First-principles data

With rVV10, we obtain for C5H5Br2N (Pca21) (at 1.5 GPa) a lowest optical phonon at the zone centre (negative if imaginary) of 20.24 cm⁻¹. With HSE06+D3, we obtain for SnBiSe₃ (R3̄, No. 148) (+1.6% (0001) biaxial strain) a computed band gap of 0.5 eV. With GGA-PBEsol, we obtain for HfZr₂GeO₈ (Cmmm, No. 65) an elastic Debye temperature of 579.3 K. Calculations on Ba₂CaTaO₆ (C2/m, No. 12) (+0.5% (001) biaxial strain) with r²SCAN yield a longest distance from Ta to its first shell of neighbours of 1.991 Å and a strain normal to the (001) plane of -0.462 %. With MACE-MPA-0 (machine-learned potential), we obtain for Ba₂ZnAl (Imm2, No. 44) a volume of 33 Å³/atom. With r2SCAN+SOC, we obtain for YC (Cmcm) a density of states within about 0.2 eV of the Fermi level of 0.431 states/eV per atom and a mean Fermi velocity of 4.930 10⁵ m/s. Calculations on CaMg₃Ge₈O₂₀ (Pm, No. 6) with HSE yield a computed smallest direct gap of 4.747 eV and a median energy of the optical transitions of 12.43 eV. With r²SCAN, we obtain for Li₂YScTe₄ (Imma, No. 74) a formation energy of -1.5 eV/atom. Calculations on Ga₆N₂P₃As (P3m1, No. 156) with optPBE-vdW yield a volume of 18 Å³/atom. Calculations on FeCo₄Ni₈ (C2/m, No. 12) (at p = 4 GPa) with r²SCAN yield a volume of 10 Å³/atom. With DFT-LDA, we obtain for ordered NbReS₃.₅Te₀.₅ (Pm, No. 6) a volume of 18 Å³/atom. Calculations on ZrMo2O8 (C2/m) (-1.6% uniaxial strain along [001]) with r2SCAN+D3(BJ) yield a lattice constant a of 9.779 Å, a lattice constant b of 6.035 Å, a lattice constant c of 5.359 Å, a density of 4.328 g/cm³, a mean distance to the nearest neighbour of 1.790 Å and a shortest distance from O to its first shell of neighbours of 1.717 Å. In experiments on unstrained ZrMo2O8 (phase not stated), the density is 3.9 g/cm³. With r²SCAN, we obtain for B19 TiAu (Pmma, No. 51) (+1.5% [010] uniaxial strain, lateral dimensions fixed) a density of states within about 0.2 eV of the Fermi level of 0.767 states/eV per atom, a mean Fermi velocity of 3.608 10⁵ m/s, a spin polarisation near the Fermi level of 0.59 %, a largest spin moment on one atom of 0.916 μB, an energy relative to the unstrained cell of 1.692 meV/atom and a uniaxial stress, positive in tension of 2.544 GPa. Experiment gives TiAu (Pmma) an ordered moment of 0.15 μB (for Ti, at 2 K, by neutron diffraction, on a polycrystal). Calculations on Ge₆Se₅Te (C2/m, No. 12) with MACE-MPA-0 (machine-learned potential) yield a shear modulus (Hill average) of 26.74 GPa, a Young's modulus (Hill average) of 63.02 GPa, a Poisson's ratio (Hill average) of 0.179, a longitudinal speed of sound in a polycrystal of 3.503 km/s, a transverse speed of sound in a polycrystal of 2.191 km/s and an elastic Debye temperature of 249.8 K. Calculations on Ba₄Hf₃O₁₀ (I4/mmm, No. 139) (-3% [001] uniaxial strain, lateral dimensions fixed) with GGA-PBEsol yield a computed band gap of 3.5 eV. Calculations on LaPbBi₂ (P4/mmm, No. 123) with MS-PBEl yield a formation energy of -0.6 eV/atom.